Q: What does PBEsol give for K3InI4 (I4/mmm, #139) (+3% uniaxial strain along [100], other dimensions held)?
A: The ε_∞ (isotropic average) is 3.889 and the isotropically averaged refractive index n(λ → ∞) is 1.972.

Q: What does PBEsol give for Ca4PbTe5 (I4/mmm) (at 2 GPa) (remark: doubtful)?
A: The ε_∞ (isotropic average) is 10.46 and the isotropically averaged refractive index n(λ → ∞) is 3.235.

Task: estimate the SG4 result for Lu2Cl3I3 (P-6) (on the lattice of La2Cl3I3).
Answer: ε_∞ (isotropic average) 4.872, isotropically averaged refractive index n(λ → ∞) 2.207 and n_e − n_o 0.098

Task: estimate the r²SCAN result for ordered Hg0.25Mg0.75Te (Amm2, #38) (remark: doubtful).
Answer: ε_∞ (isotropic average) 6.373 and isotropically averaged refractive index n(λ → ∞) 2.524

Q: What does PBEsol give for MgTiRhIn (F-43m, #216) (remark: doubtful)?
A: The ε_∞ (isotropic average) is 25.06 and the isotropically averaged refractive index n(λ → ∞) is 5.006.

Q: What does r²SCAN give for Sn6SiO8 (F-43m, #216)?
A: The ε_∞ (isotropic average) is 5.018, the isotropically averaged refractive index n(λ → ∞) is 2.240 and the n_e − n_o is 0.000.

Task: estimate the PBEsol result for trilithium niobate (I4/mmm, #139) (remark: doubtful).
Answer: ε_∞ (isotropic average) 4.925 and isotropically averaged refractive index n(λ → ∞) 2.219

Q: What does PBEsol give for CdPb5Se6 (C2/m, #12) (remark: doubtful)?
A: The ε_∞ (isotropic average) is 20.37 and the isotropically averaged refractive index n(λ → ∞) is 4.513.

Task: estimate the r2SCAN+D3(BJ)-ATM result for Sr3Y2O6 (I4/mmm).
Answer: ε_∞ (isotropic average) 3.620, isotropically averaged refractive index n(λ → ∞) 1.903 and n_e − n_o 0.034

Q: What does r2SCAN+D3(BJ)-ATM give for Na2MgSnSe4 (I-4, #82)?
A: The ε_∞ (isotropic average) is 4.456, the isotropically averaged refractive index n(λ → ∞) is 2.111 and the n_e − n_o is 0.022.

Task: estimate the r²SCAN result for BeCd2O3 (Imm2) (remark: doubtful).
Answer: ε_∞ (isotropic average) 4.812 and isotropically averaged refractive index n(λ → ∞) 2.194

Task: estimate the PBEsol result for CdZn4S2Te3 (Cm, #8) (remark: doubtful).
Answer: ε_∞ (isotropic average) 8.123 and isotropically averaged refractive index n(λ → ∞) 2.850

Task: estimate the HLE16 result for KAuCl2 (C2/m, #12).
Answer: ε_∞ (isotropic average) 1.998 and isotropically averaged refractive index n(λ → ∞) 1.414

Q: What does r²SCAN give for Mg2Sb2Se3SI2 (Cm)?
A: The ε_∞ (isotropic average) is 7.656 and the isotropically averaged refractive index n(λ → ∞) is 2.767.

Task: estimate the EV93 result for Rb3TaS2Se2 (Fmm2, #42).
Answer: ε_∞ (isotropic average) 3.476 and isotropically averaged refractive index n(λ → ∞) 1.864

Q: What does PBEsol give for Hg3NCl3 (Pm, #6) (remark: doubtful: two programs disagree under PBEsol)?
A: The ε_∞ (isotropic average) is 5.857 and the isotropically averaged refractive index n(λ → ∞) is 2.420.

Q: What does PBEsol give for Li3Ti3Ir3SnSi2 (Imm2) (remark: doubtful)?
A: The ε_∞ (isotropic average) is 18.93 and the isotropically averaged refractive index n(λ → ∞) is 4.351.

Task: estimate the r²SCAN result for Cs3TeO4F (P-43m, #215) (-1.5% biaxial strain in the (111) plane).
Answer: ε_∞ (isotropic average) 2.486, isotropically averaged refractive index n(λ → ∞) 1.577 and n_e − n_o -0.001

Q: What does r²SCAN give for InGaP2 (Cmmm) (at 3 GPa)?
A: The ε_∞ (isotropic average) is 8.781 and the isotropically averaged refractive index n(λ → ∞) is 2.963.

Task: estimate the LDA result for BN (F-43m) (-1% uniaxial strain along [001]).
Answer: ε_∞ (isotropic average) 4.524, isotropically averaged refractive index n(λ → ∞) 2.127 and n_e − n_o -0.013
Experimentally, unstrained BN (cubic, F-43m) has an electronic permittivity of 4.5 (300 K) and a refractive index of 2.12. Experimentally, unstrained BN (hexagonal layered (hBN), P63/mmc) has a size of the birefringence of 0.9 (single crystal, at 250 nm, optically negative, imaging spectroscopic ellipsometry).

Q: What does LDA give for Ruddlesden-Popper Ba2ZrO4 (at 12 GPa)?
A: The ε_∞ (isotropic average) is 4.612, the isotropically averaged refractive index n(λ → ∞) is 2.147 and the n_e − n_o is 0.043.

Q: What does PBEsol give for SrAg2S2 (P-3m1, #164) (remark: doubtful)?
A: The ε_∞ (isotropic average) is 7.888 and the isotropically averaged refractive index n(λ → ∞) is 2.809.

Task: estimate the r2SCAN+D3(BJ)-ATM result for indium orthoarsenate (C222_1, #20).
Answer: ε_∞ (isotropic average) 3.264 and isotropically averaged refractive index n(λ → ∞) 1.807

Q: What does PBEsol give for Mg2Cd3Se2S3 (Cm)?
A: The ε_∞ (isotropic average) is 5.696 and the isotropically averaged refractive index n(λ → ∞) is 2.387.